Q: What does WC give for trigonal Li₂ZrF₆ (P-31m)?
A: The bulk modulus is 60 GPa.

Measurements on ZrB12 (Fm-3m) find a band gap of 0 eV (a metal, no gap).
Q: What does r2SCAN+rVV10+SOC give for cubic ZrB₁₂ (Fm-3m)?
A: The computed band gap is 0.00 eV.

Q: What does MN12-SX give for rhombohedral Pb₂Hf₇O₁₆ (R-3)?
A: The computed smallest direct gap is 4.891 eV.

Task: estimate the vdW-DF3-opt1 result for rhombohedral CaInI₃ (R3m).
Answer: volume 45.0 Å³/atom

Task: estimate the GLLB-SC result for rhombohedral NaBrF₂ (R-3m) (remark: doubtful: the differences between the cells may be largely numerical noise or rounding).
Answer: hole mass (harmonic mean over directions) 1.474 m_e

Task: estimate the MACE-MPA-0 (machine-learned potential) result for trigonal ZrGe₂O₆ (P-31m).
Answer: elastic constant C44 122.9 GPa, Poisson's ratio (Hill average) 0.273, longitudinal speed of sound in a polycrystal 7.603 km/s, transverse speed of sound in a polycrystal 4.246 km/s and elastic Debye temperature 635.1 K

Q: What does DFT-LDA give for tetragonal NiAu₃In (I4mm) (under 10 GPa)?
A: The computed band gap is 0.00 eV.

Q: What does HSE06+D3(BJ) give for TaNbS4 (P-3m1) (+2% biaxial strain in the (0001) plane)?
A: The computed band gap is 0.00 eV.

Task: estimate the PBEsol+D3 result for tetragonal Rb₂SBr₄ (I4/mmm).
Answer: mean electron effective mass 0.61 m_e

Q: What does hybrid DFT (HSE06) give for Sr2SnF8 (C2/m)?
A: The computed band gap is 6.72 eV.

Task: estimate the DFT (PBEsol) result for monoclinic Al₇P₂N₃Sb₂ (Cm).
Answer: formation energy -0.53 eV/atom

Task: estimate the DFT (PBEsol) result for monoclinic Ga₃S₄ (C2/m).
Answer: elastic Debye temperature 318.5 K

Q: What does DFT (PBEsol) give for hexagonal BaPt₂Si (P6₃/mmc)?
A: The density is 10.41 g/cm³, the mean distance to the nearest neighbour is 2.720 Å, the lattice constant a is 4.238 Å, the lattice constant c is 11.39 Å and the mean distance from the Pt site to its 6 nearest neighbours is 2.599 Å.

Q: What does PBEsol+DMFT give for cubic LiNbIrAl (F-43m)?
A: The largest lasting moment of a d shell in the paramagnet is 0.026 μB and the largest instantaneous moment of a d shell is 1.723 μB.

Q: What does PET-OMat-S (machine-learned potential) give for tetragonal Au₂Sn₃Pb (P4₂/mcm)?
A: The shear modulus (Hill average) is 4.15 GPa, the Young's modulus (Hill average) is 12.14 GPa, the highest zone-centre vibration of the computed cell is 134.7 cm⁻¹, the energy relative to the Pn-3m order is -10.89 meV/atom, the Poisson's ratio (Hill average) is 0.462 and the longitudinal speed of sound in a polycrystal is 2.458 km/s.

Task: estimate the r2SCAN+D3(BJ)-ATM result for C16H6S6 (C2/c) (at 3 GPa).
Answer: computed band gap 1.28 eV

Q: What does PET-OMat-S (machine-learned potential) give for monoclinic MgZn₂InGaO₆ (Pm) ((001)-plane biaxial strain: +1.5%, cell clamped out of plane)?
A: The energy relative to the unstrained cell is 5.590 meV/atom and the mean in-plane stress, positive in tension is 4.667 GPa.

Q: What does DFT-LDA give for tetragonal MgSc₂Rh (P4/mmm)?
A: The density of states within about 0.2 eV of the Fermi level is 0.822 states/eV per atom.

Task: estimate the MACE-MPA-0 (machine-learned potential) result for monoclinic RbNaZnS₂ (C2/c).
Answer: volume 26.2 Å³/atom

Q: What does hybrid DFT (HSE06) give for GaB4As3PSb (P1) (+2% biaxial strain in the (100) plane, other dimensions held)?
A: The computed band gap is 1.52 eV.

Task: estimate the hybrid DFT (HSE06) result for Sc4TiCd5 (P4/mmm) (+0.5% biaxial strain in the (110) plane).
Answer: computed band gap 0.00 eV

Q: What does DFT (PBEsol) give for Cu2CrGeSe4 (I-42m) (on the lattice of Cu2CrSiSe4)?
A: The density of states within about 0.2 eV of the Fermi level is 0.434 states/eV per atom, the spin polarisation near the Fermi level is 73.51 % and the largest spin moment on one atom is 3.401 μB.

Q: What does MACE-MPA-0 (machine-learned potential) give for tetragonal V₃Rh₂Pt (P4/mmm)?
A: The bulk modulus is 225 GPa.

Task: estimate the MS-PBEl result for tetragonal Ca₇Bi₃O₂ (I4/mmm) ((001)-plane biaxial strain: +2.4%, cell clamped out of plane).
Answer: density of states within about 0.4 eV of the Fermi level 0.395 states/eV per atom